DFT results

With r²SCAN, we obtain for RhDyGe₂ [No. 71] a dysprosium 5d occupation number per atom of 2.1, a centre of gravity of the occupied Dy 5d states with respect to the Fermi energy of -2.76 eV, a rhodium 4d occupation number per atom of 8.4, a centre of gravity of the occupied Rh 4d states with respect to the Fermi energy of -2.95 eV, a germanium 4s occupation number per atom of 1.4 and a centre of gravity of the occupied Ge 4s states with respect to the Fermi energy of -8.90 eV.
With r²SCAN+U, we obtain for CrBiCa₂O₆ [No. 36] an effective mass of electrons of 14.00 m_0.
Calculations on CrAl10 [Fd-3m] with r²SCAN yield a N_3d(E_F) of Cr in states/(eV·Cr atom) of 0.99 and a N_3p(E_F) of Al in states/(eV·Al atom) of 0.21.
In the lab, NiGdO3 (Pnma) shows a saturation moment per atom of 1.5 μB (powder, in a saturating field, 2 K, magnetization to 14 T). Calculations on NiGdO₃ [No. 167] with r²SCAN+U yield a net magnetic moment μ of 1.60 μB/atom.
With r²SCAN, we obtain for ZrLaP₂ [No. 166] a CIELAB lightness L* of 67, an a* value of -5, a CIELAB b* of -1 and a chroma (C*_ab) of 5.
Calculations on Mn₂MoP₁₂ [No. 15] with r²SCAN yield an energy separation between the two highest valence bands of 0.00 eV.
With r²SCAN shifted to the HSE06 gap, we obtain for Rb₃B₆O₁₀Cl [No. 160] a static index of refraction (electronic only) of 1.58, a high-frequency dielectric constant of 2.49, a n(589 nm) of 1.59, an optical anisotropy Δn in the long-wavelength limit of 0.037, a birefringence at 589 nm of 0.038 and an Abbe value of 72.
With r²SCAN, we obtain for Zn₂Au₂La₃Si₄ [No. 71] a B_0 of 94 GPa.